First-principles data

* ordered Zr₀.₅Ti₀.₅Se₂, 2D sheet: r2SCAN (remark: doubtful: so small a gap may close between the k-points) computed E_g 0.07 eV
* RuRhAl2 (P4/mmm), (110) surface, 8.4 Å film: PW91 computed E_g 0.00 eV
* Al2CTe (R3m), (11-20) surface, 9.1 Å film: HSEsol computed E_g 1.08 eV
* GeSiO4 (C2221): PBE0@PBE computed E_g 7.22 eV
* AlB2-type tantalum diboride: PBEsol computed E_g 0.00 eV; vs lab value: band gap 0 eV (metallic, no gap)
* trigonal AlGa₅N₆(101̄0) surface (P31m), slab thickness = 4.8 Å: vdW-DF-C09 computed E_g 1.43 eV
* tetragonal PbSe₂Sn(100) surface (P4/nmm), slab thickness = 6.5 Å: LDA computed E_g 0.48 eV
* Hf4PdCd (C2/m), (100) surface, 17.8 Å film: PBE computed E_g 0.00 eV
* orthorhombic ordered SnS₁.₅Se₀.₅(110) surface (Imm2), slab thickness = 5.2 Å: PBEsol computed E_g 1.03 eV
* trigonal Mg₂S₃SeZn₂(112̄0) surface (P3m1), slab thickness = 5.9 Å: r2SCANh computed E_g 3.78 eV
* h-zirconium ruthenium phosphide(101̄0) surface (P6̄2m), slab thickness = 16.7 Å: PBE computed E_g 0.00 eV; vs lab value: bulk ZrRuP (P-62m): band gap 0 eV (a metal, no gap)
* S₄Se₃Sn₂TeTi₂, 2D sheet: r2SCAN+D3(BJ)-ATM computed E_g 0.00 eV
* 2H-CuO₂Sc(112̄0) surface, slab thickness = 6.5 Å: HSE06 computed E_g 3.47 eV; vs lab value: bulk CuO2Sc (phase not stated): optical gap 3.3 eV
* cubic CaH₆OsSr (F4̄3m): HSE06@PBE computed E_g 3.83 eV
* zinc-blende beryllium sulphide: GW (G0W0@PBE) computed E_g 4.37 eV; vs lab value: band gap 5.5 eV
* orthorhombic BrIn₂P (Pmn2₁), 2D sheet, 2L: PBE+D3(BJ) (remark: doubtful: the k-points may have missed a band edge, or a crossing of bands) computed E_g 0.38 eV
* trigonal HfSSe (P3m1), 2D sheet, 1-layer: HSE06@PBE computed E_g 1.56 eV
* SrFI (P4/nmm): PBE+D3(BJ) computed E_g 4.39 eV
* rammelsbergite (NiAs2) (Pnnm), (100) surface, 7.1 Å film: PBEsol computed E_g 0.00 eV; vs lab value: bulk NiAs2 (β, rammelsbergite, marcasite type, Pnnm): band gap 0.05 eV (ceramic, approximate thermal gap from 400-500 K data, sintered sample, resistivity versus temperature)
* hexagonal boron monoarsenide (P6₃/mmc), 2D sheet, 1-layer: rev-vdW-DF2 computed E_g 0.78 eV; vs lab value: bulk BAs (zincblende, F-43m): band gap 1.82 eV
* elemental antimony, (0001)-oriented film, thickness of about 15 Å, with substitution of the outermost Sb by Bi: LDA computed E_g 0.00 eV
* rhombohedral indium(III) fluoride (R3̄m): PBEsol computed E_g 3.75 eV; vs lab value: InF3 (R-3c): band gap 8.2 eV
* orthorhombic Ta₂W(010) surface (Fmmm), slab thickness = 11.5 Å: PBEsol computed E_g 0.00 eV
* zinc(II) selenide, (112̄0)-oriented film, thickness of about 8 Å, with substitution of the outermost Se by Te: r2SCAN+D4+SOC computed E_g 2.49 eV
* hexagonal Al₅W(101̄0) surface (P6₃22), slab thickness = 12.6 Å: LDA computed E_g 0.00 eV
* Be2Al3GaO8 (Pm): HSE06+D4 computed E_g 5.54 eV
* monoclinic Al₃As₃GaSb (Pm): WC computed E_g 0.23 eV
* alpha-potassium hydrogen fluoride: r2SCAN computed E_g 7.99 eV
* InAlGa3N5 (P2/m): HSE06@PBE computed E_g 1.82 eV
* cubic IrPd₃ (Pm3̄m): LDA computed E_g 0.00 eV
* cubic gallium trihydride (Fd3̄m): r2SCAN computed E_g 0.68 eV
* tetragonal ClFLi₂(110) surface (P4/mmm), slab thickness = 16.5 Å: HSE06+D3(BJ) (remark: doubtful: the cells may differ in a second way, such as a distortion that only some of them made, so their differences needn't come from the stated change) computed E_g 7.55 eV